[PBE0] fluorite SiO₂: theoretical minimum direct band gap = 4.331 eV [expt.: SiO2 (P42/mnm): optical gap 8.75 eV (single crystal, 290 K, optical absorption threshold)]
[DFT (PBEsol)] AuSb2 (Pa-3) (remark: without LO-TO splitting): highest Γ-point phonon frequency = 160 cm^-1
[DFT (PBEsol)] Mo3Ag (P4/mmm): ΔE_f = 0.39 eV atom⁻¹
[PET-OMAD-S (machine-learned potential)] HfAu2Al (Fm-3m): V/N = 17.5 A^3/atom